Simulation summary

Crystal, Space group, System, experiment, Functional, Remark, Result
Hf2ZrGeO8, "Amm2, #38", -, -, MACE-MPA-0 (machine-learned potential), -, volume 11 Å³/atom
Ti2Au3In3, Amm2, at 4.5 GPa, -, PBEsol, -, cell parameter a 4.680 Å; b lattice parameter 6.022 Å; c-axis lattice parameter 10.03 Å; calculated density 12.12 g/cm3; mean nearest-neighbor separation 2.821 Å; shortest In–neighbor distance in the first coordination shell 2.846 Å
InGa3Te4, "P3m1, #156", -, -, r2SCAN+D3(BJ), -, calculated density 5.468 g/cm3; mean nearest-neighbor separation 2.614 Å; cell parameter a 4.129 Å; c-axis lattice parameter 17.16 Å; mean bond length between the Te site and its 3 nearest neighbours 2.712 Å
Ba2YTaO6, "P4/mmm, #123", -, -, PBE, doubtful: it includes the strain energy of another functional's geometry, formation energy -3.2 eV/atom
Au2In, "P6_3/mmc, #194", -, -, PET-OMat-S (machine-learned potential), without LO-TO splitting, top zone-centre optical mode 134 1/cm
Cd2SSe, "P3m1, #156", +1.5% biaxial strain parallel to (0001), -, PBE+D4, -, strain energy E_s 3.055 meV atom⁻¹; average in-plane stress (σ_xx + σ_yy)/2 (tensile > 0) 1.212 GPa
Al2TeSe, "P3m1, #156", -, -, r2SCAN+D3(BJ), -, CBM effective mass 0.54 m₀
HgZnS2, "P6_3mc, #186", -, -, LDA, -, volume 22 Å³/atom
CoGeH3, "Cmcm, #63", under an applied pressure of 4 GPa, -, r2SCAN+rVV10, -, average DOS within approximately ±0.2 eV of the Fermi level 0.311 states/eV per atom
h-BN, -, -, "highest zone-centre phonon 1367 cm⁻¹ (hexagonal, AA' stacking, infrared spectroscopy)", rev-vdW-DF2, without LO-TO splitting, top zone-centre optical mode 1346 1/cm
NaMnO2, "P-1, #2", uniaxial strain ε = +1% along [001], -, HSE03, doubtful: it includes the strain energy of another functional's geometry, strain energy E_s 1.350 meV atom⁻¹
orthorhombic Ni2Ge, -, -0.75% biaxial strain parallel to (010), -, CHGNet 0.3.0 (machine-learned potential), -, strain energy E_s 0.401 meV atom⁻¹; average in-plane stress (σ_xx + σ_yy)/2 (tensile > 0) -0.682 GPa